Simulation summary

When HfTiGe2O8 in No. 65 is calculated with AM05, the calculated electronic band gap is 1.28 eV. We ran r²SCAN on MgCu2InGaS5 in No. 8 and found that its calculated electronic band gap is 0.62 eV. We ran r²SCAN on In2SnPb in No. 119 (-2% uniaxial strain along [010]) and found that its average volume per atom is 27.9 Å^3/atom. We ran PET-MAD-S 1.6 (machine-learned potential) on SrCa2SSe2 in No. 71 (-3.6% biaxial strain in the (001) plane, other dimensions held) and found that its lowest zone-center optical phonon frequency (negative if imaginary) is 111.4 cm^-1. When W2IrRh in No. 139 is calculated with MACE-MPA-0 (machine-learned potential), the second-order elastic constant C44 is 204.0 GPa, the Poisson's ratio (Voigt–Reuss–Hill average) is 0.264, the longitudinal acoustic velocity (polycrystalline average) is 5.691 km/s, the polycrystalline shear wave velocity is 3.222 km/s and the Debye temperature from elastic constants is 432.5 K. When CuGa3As2Te2 in P-4m2 (+1% biaxial strain in the (110) plane, other dimensions held) is calculated with PET-OMat-S+D3(BJ) (machine-learned potential), the strain energy is 1.998 meV/atom and the mean in-plane stress (negative in compression) is 1.266 GPa. We ran GGA-PBEsol on zircon-type LuPO4 (-1.5% uniaxial strain along [001]) and found that its lowest zone-center optical phonon frequency (negative if imaginary) is 110.5 cm^-1, its directionally averaged lattice thermal conductivity κ_L at 300 K is 14.89 W/m-K, its κ_L (⊥ c, 300 K) is 13.28 W/m-K, its phonon thermal conductivity along the c-axis at 300 K is 18.10 W/m-K and its mean phonon thermal conductivity κ_ph at 300 K, excluding phonon-isotope scattering is 14.90 W/m-K. In experiments on unstrained LuPO4 (I41/amd), the thermal conductivity is 11.97 W/(m K) (polycrystal, 98% dense, 293 K, from thermal diffusivity and specific heat). We ran DFT-LDA on Zr2Rh2AsP in P-4m2 (remark: doubtful) and found that its average electron effective mass is 0.38 m₀. We ran rVV10 on SrOBr in No. 12 (at 1.5 GPa) (remark: without LO-TO splitting) and found that its ω_max(Γ) is 764 cm^-1. We ran PET-OMat-S+D3(BJ) (machine-learned potential) on Cd3ZnTe4 in No. 38 and found that its average volume per atom is 33.0 Å^3/atom. We ran r²SCAN on Ta6AgPd3 in No. 38 (remark: without LO-TO splitting) and found that its ω_max(Γ) is 187 cm^-1. When SnGe2 in No. 141 is calculated with HSE, the density of states within about 0.2 eV of the Fermi energy is 0.015 states/eV per atom.